Computed values

When As substituting for Se in Hf2PtS5Se (P3m1) (1 in 4) is calculated with r2SCAN+D3(BJ), the lattice constant a is 3.604 Å, the lattice constant c is 16.92 Å, the mean distance from the doped site to its 3 nearest neighbours is 2.677 Å and the change in volume per atom is -1.204 %.
We ran DFT-r2SCAN on Cd4Zn2S5Se (P3m1, trigonal) and found that its lattice constant a is 4.056 Å and its lattice constant c is 20.17 Å.
When Ru substituting for Cu in Cu2ZnSnS4 (I-42m) (1 in 8) is calculated with DFT-r2SCAN, the lattice constant a is 5.418 Å, the lattice constant c is 10.91 Å, the mean distance from the doped site to its 4 nearest neighbours is 2.364 Å and the change in volume per atom is 1.052 %.
We ran DFT-r2SCAN on Pd3In (Pm-3m) and found that its lattice constant a is 4.005 Å.
When an Au_V center in CV2 (P-3m1, trigonal) (1/18 substitution) is calculated with DFT-r2SCAN, the lattice constant a is 2.894 Å, the lattice constant c is 4.530 Å, the mean distance from the doped site to its 3 nearest neighbours is 2.257 Å and the change in volume per atom is 1.842 %.
We ran DFT-PBEsol on zinc incorporated on the boron sublattice in tetragonal Al2BP2As (I-4m2) (site fraction 1/5) and found that its lattice constant a is 3.695 Å, its lattice constant c is 16.22 Å, its mean distance from the doped site to its 4 nearest neighbours is 2.442 Å and its change in volume per atom is 2.756 %.
We ran DFT-r2SCAN on Sr2Ag2AsSb (Amm2, orthorhombic) and found that its lattice constant a is 8.542 Å, its lattice constant b is 4.667 Å, its lattice constant c is 8.081 Å, its density is 6.058 g/cm³, its mean distance to the nearest neighbour is 2.926 Å and its mean distance from Sr to its 12 nearest neighbours is 3.438 Å.
In experiments on CsAlCl4 (Pnma), a = 11.641, b = 7.116, c = 9.373 Å (diffraction, on the paper's own axes). We ran DFT-HSE06 on caesium tetrachloroaluminate (Pnma, orthorhombic) and found that its lattice constant a is 11.92 Å, its lattice constant b is 7.244 Å, its lattice constant c is 9.624 Å, its density is 2.411 g/cm³, its mean distance to the nearest neighbour is 2.401 Å and its shortest distance between two atoms is 2.134 Å.